{"compound": "tetragonal Rh6CuNiAl4", "space_group": "I4/mmm, #139", "system": "-1.5% equibiaxial strain in (100)", "method": "r2SCAN meta-GGA", "net moment [μB per atom]": 0.16}
{"compound": "rhombohedral Na3Ag3As2", "space_group": "R-3m, #166", "method": "r2SCAN meta-GGA", "mean electron mass [electron masses]": 0.18}
{"compound": "triclinic AuSbS2", "space_group": "P-1, #2", "method": "DFT (PBEsol)", "energy of formation [eV per atom]": -0.12}
{"compound": "cubic LiHfIrGe", "space_group": "F-43m, #216", "method": "MS2", "volume [Å³ per atom]": 14.8}
{"compound": "Heusler TiCu2Al", "system": "+0.8% equibiaxial strain in (001)", "method": "HISS", "remark": "without LO-TO splitting", "top optical phonon [cm⁻¹]": 307}
{"compound": "LiInTe2", "space_group": "P-3m1", "method": "GAM", "lowest optical phonon at the zone centre (negative if imaginary) [cm⁻¹]": 56.56}
{"compound": "monoclinic MgAgAlTe3", "space_group": "Cm, #8", "method": "DFT (PBEsol)", "remark": "without LO-TO splitting", "top optical phonon [cm⁻¹]": 326}
{"compound": "tetragonal Ti2Ag", "space_group": "I4/mmm, #139", "method": "DFT-LDA", "volume [Å³ per atom]": 16.0}
{"compound": "rhombohedral Zr2VFe3", "space_group": "R-3m, #166", "method": "MS-PBEl", "remark": "doubtful", "energy of formation [eV per atom]": -0.23}
{"compound": "NbRu2Al", "space_group": "Fm-3m", "system": "+1.5% biaxial strain in the (001) plane", "method": "rev-vdW-DF2", "density of states within about 0.2 eV of the Fermi level [states/eV per atom]": 0.070, "energy relative to the unstrained cell [meV/atom]": 9.097, "mean in-plane stress, positive in tension [GPa]": 6.520}
{"compound": "orthorhombic Cd2ZrO4", "space_group": "Pbam, #55", "method": "SevenNet-l3i5 (machine-learned potential)", "lowest optical phonon at the zone centre (negative if imaginary) [cm⁻¹]": 53.36}
{"compound": "monoclinic ordered Mg0.25Zn0.75S", "space_group": "C2/m, #12", "method": "r2SCAN+rVV10+SOC", "energy of formation [eV per atom]": -0.99}
{"compound": "trigonal PtSeTe", "space_group": "P-3m1, #164", "system": "uniaxial [1-100] strain of -0.75%", "method": "HSE06+D3(BJ)", "theoretical band gap [eV]": 0.00}
{"compound": "cubic SrCu5", "space_group": "F-43m, #216", "system": "same cell size and shape as SrAu5", "method": "DFT (PBEsol)", "lowest optical phonon at the zone centre (negative if imaginary) [cm⁻¹]": -62.42}
{"compound": "Mg2In2O5", "space_group": "R3m", "method": "DFT (PBEsol)", "static permittivity": 14.3}
{"compound": "monoclinic ordered Hg0.4Cd0.6", "space_group": "C2/m, #12", "method": "DFT (PBEsol)", "density [g/cm³]": 11.21, "mean distance to the nearest neighbour [Å]": 2.859, "lattice constant a [Å]": 9.318, "lattice constant b [Å]": 4.073, "lattice constant c [Å]": 6.910, "β of the conventional cell [°]": 123.4}
{"compound": "tetragonal LaRuIrGa2", "space_group": "I-4m2, #119", "method": "r2SCAN meta-GGA", "resistivity at 300 K [μΩ cm]": 51.1}
{"compound": "Y2Fe2CSi2", "space_group": "C2/m", "method": "HSE06 hybrid DFT", "theoretical band gap [eV]": 0.00, "experiment": "band gap = 0 eV (a metal, no gap)"}
{"compound": "rhombohedral Mo2AuC", "space_group": "R3m, #160", "method": "DFT (PBEsol)", "density of states within about 0.2 eV of the Fermi level [states/eV per atom]": 0.776, "mean Fermi velocity [10⁵ m/s]": 3.270, "shear modulus (Hill average) [GPa]": 80.28, "Young's modulus (Hill average) [GPa]": 216.0, "elastic constant C11 [GPa]": 336.4, "elastic constant C12 [GPa]": 144.6}
{"compound": "orthorhombic Cd3MgSeTe3", "space_group": "Pmm2, #25", "method": "DFT (PBEsol)", "mean electron mass [electron masses]": 0.09}
{"compound": "tetragonal Ag2CuAsTe4", "space_group": "I-4, #82", "system": "+1% equibiaxial strain in (110)", "method": "DFT (PBEsol)", "lowest optical phonon at the zone centre (negative if imaginary) [cm⁻¹]": 29.72}
{"compound": "8H-zinc sulphide", "system": "-0.8% equibiaxial strain in (11-20)", "method": "MACE-MPA-0 (machine-learned potential)", "energy relative to the unstrained cell [meV/atom]": 0.987, "mean in-plane stress, positive in tension [GPa]": -0.981}
{"compound": "rhombohedral ordered Ga0.6Al0.4As", "space_group": "R3m, #160", "method": "DFT (PBEsol)", "lowest optical phonon at the zone centre (negative if imaginary) [cm⁻¹]": 42.77, "mean lattice thermal conductivity at 300 K [W/(m K)]": 29.43, "lattice thermal conductivity across the c axis at 300 K [W/(m K)]": 33.08, "mean lattice thermal conductivity at 300 K with a single isotope of each element [W/(m K)]": 29.83}
{"compound": "rhombohedral In3GaAlN5", "space_group": "R3m, #160", "system": "-3% equibiaxial strain in (10-10)", "method": "PET-OMat-S (machine-learned potential)", "lowest optical phonon at the zone centre (negative if imaginary) [cm⁻¹]": 53.58}